Calculations on ordered GeS₀.₄Se₀.₆ (space group Immm) with GGA-PBEsol yield an atomic volume of 20.4 Å³/atom.

With GGA-PBEsol, we obtain for sodium antimonide (NaSb) (space group Fm-3m) an atomic volume of 29.1 Å³/atom. Experimentally, NaSb (P21/c) has a volume of 29.80 Å³/atom (diffraction).

With GGA-PBEsol, we obtain for ordered Hg₀.₅Zn₀.₅Se (space group P3m1) an atomic volume of 25.5 Å³/atom.

Calculations on strontium lead zirconium oxide (Sr₂PbZr₃O₉) (space group P4/mmm) (at 4 GPa) with GGA-PBE yield an atomic volume of 14.2 Å³/atom.

Calculations on As2 C1 Ca3 Hf1 (space group P-6m2) with GGA-PBEsol yield an atomic volume of 23.4 Å³/atom.

Calculations on ordered Ga₀.₅Al₀.₅As (space group P3m1) with PET-OMat-S (machine-learned potential) yield an atomic volume of 23.7 Å³/atom.

Calculations on intermetallic LuYZrTa (space group Pmm2) (-0.75% biaxial strain in the (001) plane) with GGA-PBEsol yield an atomic volume of 23.3 Å³/atom.

Calculations on C1 Nb1 Si1 W1 (space group R3m) (+3.6% biaxial strain in the (0001) plane) with GGA-PBEsol yield an atomic volume of 13.7 Å³/atom.